Calculations on silver iron selenide (AgFe₂Se₃) (Pnma, no. 62) with r2SCAN meta-GGA yield a formation enthalpy of -0.35 eV/atom.
With r²SCAN+rVV10, from the Fermi surface, we obtain for NiNb8PTe8 (P21212) an average plasma frequency of 1.81 eV.
With r2SCAN meta-GGA, we obtain for FeCoSi4 (Cmce) a formation enthalpy of -0.28 eV/atom.
With DFT (PBEsol), we obtain for lithium gold germanide (LiAuGe) (P6₃/mmc, no. 194) a formation enthalpy of -0.39 eV/atom.
Calculations on murdochite-type Mg₆MnO₈ with HSE06 hybrid DFT yield a cell volume per atom of 9.7 Å³/atom.
Calculations on Mg₄Ta₂WAu₅ intermetallic (P4/mmm, no. 123) with DFT (PBEsol) yield a cell volume per atom of 17.2 Å³/atom.
Calculations on the (01-1) surface of rhodonite (MnSiO3) (P-1) with r²SCAN+U yield a valence band maximum below the vacuum level of 5.90 eV.
Calculations on the BPH₆(32̄1̄2) surface (R3, no. 146) with r²SCAN+rVV10 yield a surface energy of 0.34 J m-2.
Calculations on ZrNb₂ intermetallic (P6₃/mmc, no. 194) with anisotropic Eliashberg theory in r²SCAN yield an anisotropic Eliashberg Tc with the r2SCAN functional (incl. SOC correction, if any) of 7.9 K.
With perturbation theory (r²SCAN), we obtain for indium sulfide (In₄S₃) (Pnnm, no. 58) (temperature: 600, bands: hse06, carriers: holes, doping: 19) a high-frequency dielectric constant used as input to AMSET of 10.5.
Calculations on Bi12WMo3Te2O36 (P1) with DFT (PBEsol) yield a calculated band-gap energy of 1.65 eV.
Calculations on silver niobium molybdenum telluride (AgNbMo₂Te₆) (P6₃/mcm, no. 193) with r²SCAN+rVV10 yield a bulk modulus B of 52 GPa.
With r²SCAN, from the optical spectrum, we obtain for Mg7Si2B10 (Pmn21) an intraband plasma energy ħω_p of 4.23 eV.
Calculations on Sr₃MgSi₂O₈ (C2/c, no. 15) (temperature: 300) with Boltzmann equation in r²SCAN yield an average lattice thermal conductivity at 300 K (r2SCAN) of 1.97 W/m-K, a lattice thermal conductivity along the least conductive direction at 300 K (BTE, r2SCAN) of 1.84 W/m-K, a κ_L anisotropy (max/min) at 300 K from the r²SCAN phonon BTE of 1.16, a mode-averaged phonon linewidth normalized by frequency at 300 K with the r2SCAN meta-GGA of 3.5 % and a fraction of the phonon thermal conductivity carried by interband tunneling at 300 K (r2SCAN BTE) of 29.66 %.
Calculations on SrIn intermetallic (Fdd2, no. 43) with r2SCAN meta-GGA yield a cell volume per atom of 34.4 Å³/atom.
With r²SCAN+rVV10, we obtain for Po₃Se₄ (C2/c, no. 15) a crystal density of 7.74 g/cc, an energy above the convex hull of competing phases of 68 meV atom⁻¹, a cohesive energy E_c of 2.59 eV/atom and a Fermi-level density of states of 0.41 per eV per atom.
Calculations on zinc blende AlAs with r2SCAN meta-GGA yield a cell volume per atom of 22.9 Å³/atom. In the lab, it shows a volume of 22.67 Å³/atom (diffraction).
With Boltzmann equation in the hybrid HSE06, we obtain for europium tantalum oxide (EuTa₂O₆) (Pnma, no. 62) (temperature: 300) (remark: without scattering by spins) a directionally averaged HSE06 κ_L at 300 K of 4.98 W/m-K, a lowest directional lattice thermal conductivity at 300 K from the Boltzmann transport equation with HSE06 of 3.29 W/m-K and a HSE06 Boltzmann-transport lattice thermal conductivity anisotropy (highest/lowest direction) at 300 K of 2.50.
With r2SCAN meta-GGA, we obtain for molybdenum aluminum germanide (Mo₄Al₃Ge₅) (Pm, no. 6) a bulk modulus B of 160 GPa.
With DFT (PBEsol), we obtain for molybdenum rhenium oxide (MoRe₃O₈) (P2, no. 3) a bulk modulus B of 292 GPa.
With r²SCAN+rVV10, we obtain for Ti₂Te₂S (R3̄m, no. 166) a formation enthalpy of -1.14 eV/atom.
With r2SCAN meta-GGA, we obtain for Li₂BeSiS₄ (I4̄2m, no. 121) (temperature: 300) a κ_L,c(300 K) from DFT (r2SCAN) + phonon BTE of 14.65 W/m-K.
Calculations on CaB₃C (P4/mbm, no. 127) with r2SCAN meta-GGA yield a crystal density of 2.97 g/cc, an energy above the convex hull of competing phases of 66 meV atom⁻¹, a cohesive energy E_c of 6.04 eV/atom and a Fermi-level density of states of 0.11 per eV per atom.
With time-dependent r²SCAN, we obtain for technetium osmium carbide (Tc₂Os₃C) (P6̄m2, no. 187) an energy of the dominant peak in the electron energy-loss spectrum from time-dependent DFT of 30.5 eV.
With the Boltzmann equation for a metal (r²SCAN, scaled by Ziman's formula, with PBEsol's spin-orbit correction), we obtain for ordered ScHf₀.₅Ti₀.₅N₂ (R3̄m, no. 166) (spin-orbit: if heavy) a phonon contribution to the resistivity at 77 K from Ziman's formula with the r2SCAN functional and any spin-orbit coupling (SOC) correction of 1.12 micro-ohm cm.
With anisotropic Eliashberg theory in r²SCAN, we obtain for Nb5BeSi2 (I4/mcm) (spin-orbit: if heavy) an anisotropic Eliashberg Tc with the r2SCAN functional (incl. SOC correction, if any) of 8.4 K.
With phonons alone in PBEsol, at 300 K, we obtain for ScHfCu4 (P4/mmm) an electron mean free path λ (300 K) of 7.6 nm.
With r2SCAN meta-GGA, we obtain for Sc3GaO6 (R-3) a r2SCAN phonon thermal conductivity in the a direction at 300 K from Boltzmann transport theory of 13.08 W/m-K, a component of the lattice thermal conductivity tensor along b at 300 K (DFT-r2SCAN, BTE) of 13.08 W/m-K, a κ_L,c(300 K) from DFT (r2SCAN) + phonon BTE of 12.03 W/m-K, a phonon mean-free-path at a normalised accumulated thermal conductivity of 0.5 at 300 K (Peierls–Boltzmann equation, r²SCAN) of 63.5 nm, an isotopically pure average lattice thermal conductivity at 300 K (r2SCAN, BTE) of 12.76 W/m-K and a four-phonon scattering fraction for heat-carrying modes at 300 K from the Boltzmann transport equation with r2SCAN of 2.4 %.
With r2SCAN meta-GGA, we obtain for YMg₄Cu intermetallic (Cmmm, no. 65) a ħω_p (r²SCAN) of 3.56 eV, a r2SCAN resistivity of a square wire of width 8 nm at 300 K of 24.0 micro-ohm cm, a phonon contribution to the resistivity at 77 K (Ziman formula, r2SCAN meta-GGA) of 4.30 micro-ohm cm, a τ_Drude (300 K, r2SCAN) of 14.6 fs, a phonon-limited temperature coefficient of resistivity α (r2SCAN, 300 K) of 0.361 % per K and a resistivity anisotropy ρ_max/ρ_min of 3.06.
With r2SCAN meta-GGA, we obtain for GdScRuB6 (Pbam) a bulk modulus B of 219 GPa.
With Boltzmann equation in PET-MAD, on a structure that the potential relaxed and DFT didn't, we obtain for GeO2 (Pbcn) (temperature: 300, grain: 20) a Tr(κ_L)/3 at 300 K (BTE, ML interatomic potential) of 28.53 W/m-K, a maximum directional lattice thermal conductivity κ_lat at T = 300 K (BTE with MLIP force constants) of 30.59 W/m-K, a κ_L along the lowest-κ direction at 300 K (MLIP, BTE) of 24.68 W/m-K, a MLIP-based Boltzmann-transport lattice thermal conductivity anisotropy (highest/lowest direction) at 300 K of 1.24, a mean lattice contribution to the thermal conductivity at 300 K with all elements monoisotopic (Boltzmann equation, machine-learnt potential) of 29.63 W/m-K and a phonon ⟨Γ/ω⟩ at 300 K (MLIP, BTE) of 0.85 %. When GeO2 (P42/mnm) is measured, the thermal conductivity is 52.9 W/(m K) (film, 1100 nm, along c, 300 K, time-domain thermoreflectance).
With DFT (PBEsol), we obtain for neodymium thorium nitride (Nd₃Th₄N₇) (R3, no. 146) a shear modulus of 93 GPa and a Young's modulus of 236 GPa.